In experiments on Cu3SbS4 (I-42m), the volume is 19.55 Å³/atom (diffraction). We ran PET-MAD-S 1.6 (machine-learned potential) on Cu3SbS4 (#217) and found that its atomic volume is 17.6 Å³ per atom.
We ran PBE on AlSc4N5 (R-3m) (+1% biaxial strain in the (0001) plane) and found that its atomic volume is 11.1 Å³ per atom.